DFT-r2SCAN run on NiHoGe₃ (0 1 0) surface [#65] finished: adsorption energy of the undissociated NH₃ molecule with the r²SCAN meta-GGA = -1.00 eV
DFT-r2SCAN run on Al₃Co₄Ti [#139] finished: rms Fermi velocity = 5.21 10⁵ m/s, plasma frequency for light polarized along a = 4.74 eV, plasma frequency along the b axis = 4.74 eV, ħω_p,c = 0.77 eV
DFT-PBEsol run on jagüéite (Pd₃Cu₂Se₄) finished: compression modulus = 94 GPa
r2SCAN+rVV10 run on Cd₄OS₃ (0 1 0) surface [#31] finished: electron affinity χ from a semilocal functional = 5.34 eV, ionisation energy I at the semilocal level = 6.45 eV
HSEsol run on Pb7MgAl16Te32 [I422] finished: magnetization M = 0.0 μ_B/atom
r2SCAN, against HSE06's band edges run on ordered Mg₀.₇₅Cd₀.₂₅S [#215], Mo_Mg finished: donor ionization energy = 0.75 eV, acceptor level position above E_v = 3.02 eV, depth ΔE of the deepest defect level from the closer of E_c and E_v = 1.67 eV
RPBE run on BiInK₂ (1 1 0) surface [#57] (remark: relaxed again to a c axis 9% longer than its try's) finished: E_ads(H) from RPBE = 0.07 eV, RPBE E_ad(OH) = -0.74 eV, DFT-RPBE adsorption energy of atomic hydrogen minus that of OH = 0.81 eV
r2SCAN+D4 run on Ta₂HfTe₆ [#12] finished: layer exfoliation energy = 18.5 meV/Å^2
r2SCAN with the RPA's correction run on AlTi₂N MAX phase, V_Al⁰ finished: formation energy of a neutral Al vacancy including the random phase approximation correction = 3.23 eV
DFT-r2SCAN run on CrB-type YGe [#63], dilute solid solution of arsenic finished: solution energy of As = -1.34 eV, enthalpy of solution of As at saturation = 1.07 eV, misfit volume of As = 0.6 Å³
r2SCAN+rVV10 run on AlY [#63] finished: density = 3.91 g/cm^3, energy above the lowest-energy combination of other phases = 17 meV per atom, atomization energy per atom = 4.51 eV/atom, electronic DOS g(E_F) = 0.63 per eV per atom; vs experiment: density = 3.921 g/cm³ (X-ray density)
DFT-r2SCAN run on Al₁₆Ga₈In₇CoO₄₈ [#5] finished: E_form = -2.5 eV/atom
a learned potential (on structures that it relaxed and DFT didn't) run on In2(CN2)3 [R-3c], ion: Cu, by: interstitial, directions: 1 finished: E_m (Cu_i, lowest-barrier path, MLIP) = 1.256 eV
HSEsol run on SnCu₂Tl₂S₄ [#72] finished: calculated E_g (direct) = 1.62 eV, calculated band-gap energy (incl. SOC) = 0.85 eV, density = 6.51 g/cm^3, energy above the lowest-energy combination of other phases = 19 meV per atom; vs experiment: band gap = 1.4 eV (powder)
r2SCAN+rVV10 run on Au₂Sr₃ [#148] finished: E_form = -0.7 eV/atom
DFT-r2SCAN run on ordered In₀.₁₂₅Ga₀.₈₇₅N [#8] finished: density = 6.23 g/cm^3, energy above the lowest-energy combination of other phases = 29 meV per atom, atomization energy per atom = 4.32 eV/atom
DFT-r2SCAN run on Bi₂Sr₃O [#63] finished: E_form = -1.6 eV/atom
r2SCAN+rVV10 run on Sc4C2Br5 [C2/m] finished: compression modulus = 44 GPa
r2SCAN+U run on cubic FeCsO₂ finished: volume per atom = 19 Å^3/atom
DFT-r2SCAN run on Ga₃Cu₇Th₂ [#10] finished: density = 9.69 g/cm^3, energy above the lowest-energy combination of other phases = 6 meV per atom, atomization energy per atom = 4.31 eV/atom, electronic DOS g(E_F) = 0.44 per eV per atom
DFT-r2SCAN run on WSc₂C₂ (1 1 1̄) surface [#15] finished: surface energy γ = 2.2 J/m^2
DFT-PBEsol run on MgV64Si31C32 [P-6m2] finished: E_form = -0.6 eV/atom
r2SCANh run on InGa₁₇O₄₂As₆ [#1] finished: magnetization M = 0.0 μ_B/atom
DFT-r2SCAN run on L12 AuAg₃ (1 1 0) surface finished: work function φ = 4.4 eV
HSE06+D3 run on CdGa4Sb4Se [R3m] finished: volume per atom = 28 Å^3/atom
DFT-r2SCAN run on RuHf₇O₁₆ [#1] finished: compression modulus = 164 GPa
DFT-r2SCAN run on Ti₃SiN₂ [#194], Oᵢ finished: O–host binding energy for a single guest atom = 2.61 eV, effective volume of one added oxygen atom = 4.5 Å³, change in the cell's net magnetic moment due to a single oxygen interstitial = 0.00 Bohr magnetons
DFT-r2SCAN run on Ga₂Mg₂BaN₄ (1 2 0) surface [#83] finished: surface energy γ = 1.0 J/m^2
r2SCAN+rVV10 run on Ag₂BaSiTe₄ [#23] finished: shear modulus = 13 GPa, modulus of elasticity = 34 GPa
r2SCAN+rVV10 run on La4Al2O9 [P21/c] finished: shear modulus = 56 GPa, modulus of elasticity = 145 GPa
DFT-r2SCAN run on Zr2TiC3 [P-3m1], dilute In solute finished: solution energy of In = 3.62 eV, enthalpy of solution of In at saturation = 3.97 eV, misfit volume of In = 17.9 Å³
DFT-r2SCAN run on Tl3Cu2Br6 [I4/mmm] finished: density = 6.10 g/cm^3, energy above the lowest-energy combination of other phases = 22 meV per atom, atomization energy per atom = 2.71 eV/atom, electronic DOS g(E_F) = 0.16 per eV per atom